DFT results

Q: What does r2SCAN give for Ru3Pt (space group Imm2)?
A: The maximum first-shell Ru–neighbour separation r_max is 2.738 Å.

Task: estimate the r2SCAN result for orthorhombic ZrNb2N3 (space group Immm, #71) ((100) in-plane biaxial strain of -2.4%).
Answer: electronic density of states near the Fermi level (within about 0.2 eV) 0.379 states/eV per atom

Task: estimate the HSE06@PBE result for Hf3ZrS4Se4 (space group P3m1).
Answer: calculated lowest direct band-gap energy E_dir 1.440 eV

Q: What does BLYP give for orthorhombic Ti4Ta4CN7 (space group Amm2, #38) (remark: doubtful: it includes the strain energy of another functional's geometry)?
A: The E_form is -1.16 eV atom⁻¹.

Q: What does PET-OMat-S (machine-learned potential) give for orthorhombic Zr2CoRuNi2Si4 (space group C222, #21)?
A: The cell volume per atom is 14.2 Å³/atom.

Q: What does PET-MAD-S 1.6 (machine-learned potential) give for tetragonal HfNbC2 (space group P4/mmm, #123)?
A: The bulk modulus is 252 GPa.

Task: estimate the PET-MAD-S 1.6 (machine-learned potential) result for rhombohedral LaLuAl2O6 (space group R32, #155).
Answer: cell volume per atom 10.4 Å³/atom

Task: estimate the PBE result for tetragonal stannic sulfide (space group I-42d, #122) ((001) in-plane biaxial strain of +1.2%) (remark: without LO-TO splitting).
Answer: highest optical phonon frequency at Γ 339 cm^-1
In the lab, unstrained SnS2 (P-3m1) shows a highest zone-centre phonon of 339 cm⁻¹ (single crystal, room-temperature far-infrared reflectivity).

Q: What does PBEsol give for a sheet of ZrSe2?
A: The E_form is -1.33 eV atom⁻¹.

Task: estimate the rev-vdW-DF2 result for CsTeSeO6 (space group Imma).
Answer: electronic density of states near the Fermi level (within about 0.4 eV) 0.092 states/eV per atom

Task: estimate the MACE-MPA-0 (machine-learned potential) result for hexagonal Sc2MoN2O2 (space group P-6m2, #187).
Answer: minimum optical phonon frequency ω_min at the Γ point (imaginary modes negative) -283.3 cm^-1

Task: estimate the LDA result for an atomically thin sheet of Sn2W2S4Te3Se (remark: doubtful).
Answer: WF 5.52 eV

Q: What does PBE+D3(BJ) give for cubic CsHgCl3 (space group Pm-3m, #221) (uniaxial strain ε = +1.5% along [110])?
A: The minimum optical phonon frequency ω_min at the Γ point (imaginary modes negative) is 35.33 cm^-1.

Task: estimate the PBE result for orthorhombic barium metastannate (space group Cmmm, #65) (in the unit cell of PbSnO3).
Answer: calculated lowest direct band-gap energy E_dir 1.079 eV
In the lab, unstrained BaSnO3 (cubic perovskite, Pm-3m) shows a smallest direct gap of 3.5 eV (approximate).

Task: estimate the rev-vdW-DF2 result for monoclinic WCrO6 (space group P2_1/m, #11).
Answer: E_form -1.92 eV atom⁻¹

Q: What does PET-OMAD-S (machine-learned potential) give for wurtzite zinc monosulfide (space group P6_3mc, #186) (uniaxial strain ε = -1.5% along [1-100])?
A: The energy relative to the unstrained structure is 1.303 meV atom⁻¹ and the σ (uniaxial, tension positive) is -1.433 GPa.